WMoS2Te2 (P3m1), +0.8% uniaxial strain along [1-100] by rev-vdW-DF2 => theoretical lowest direct bandgap 1.232 eV
TiSiO4 (P2), -0.8% uniaxial strain along [010] by HSE => theoretical lowest direct bandgap 5.804 eV
Cu2Al2SbPCl2 (C2), +1.6% biaxial strain in the (100) plane, other dimensions held by GGA-PBE => theoretical lowest direct bandgap 1.608 eV
ordered Ge0.125Si0.875 (Cm), started as P1 by GW (G0W0 from PBEsol) => theoretical lowest direct bandgap 1.309 eV
Ta2Mo2O11 (tantalum molybdenum oxide) (R-3m), at 4 GPa by HSE03 => theoretical lowest direct bandgap 3.875 eV
wurtzite MgTe (P63mc), at 4 GPa by HSE06@PBE => theoretical lowest direct bandgap 3.752 eV [lab value: MgTe (β, wurtzite, P63mc) at ambient pressure: band gap 3.49 eV (direct)]
HgP4 (mercury phosphide) (P41212) by LDA => theoretical lowest direct bandgap 0.386 eV
MgGeN2 (P3m1), at 12 GPa by HSE06@PBE => theoretical lowest direct bandgap 1.939 eV [lab value: MgGeN2 (Pna21): band gap 4.28 eV (film, optical transmittance)]
ordered BaZr0.5Ti0.5O3 (Fm-3m), +3% uniaxial strain along [001], other dimensions held by GW (G0W0 from PBE) => theoretical lowest direct bandgap 3.704 eV
double perovskite Cs2CuBiCl6 (Fm-3m), at 8 GPa by PBE+D3 => theoretical lowest direct bandgap 1.974 eV
Pb6S3SeTe2 (C2/m) by GGA-PBE => theoretical lowest direct bandgap 0.563 eV
CdZn3S2Te2 (Cmm2) by GGA-PBEsol => theoretical lowest direct bandgap 0.673 eV